DFT results

formula, symmetry, system, method, remark, result, lab value
rock-salt MgO, -, -, GW (G0W0@HSE06), -, computed smallest direct gap 8.196 eV, band gap = 7.83 eV (rock salt)
KRhGeS4, Imma, -, r²SCAN, -, volume 21 Å³ per atom, -
Pb₃ZrTi₂O₉, P4/mmm, at 3 GPa, r²SCAN, -, lattice constant a 4.013 Å; lattice constant c 11.92 Å; density 8.240 g/cm³; mean distance to the nearest neighbour 2.126 Å; shortest distance from Zr to its first shell of neighbours 2.006 Å; longest distance from Zr to its first shell of neighbours 2.120 Å, -
HfAuF₆, R3̄, -, PBEsol, doubtful: it relaxed to a cell whose proportions differ from the given one's by over 8%, density of states within about 0.2 eV of the Fermi level 0.886 states/eV per atom, -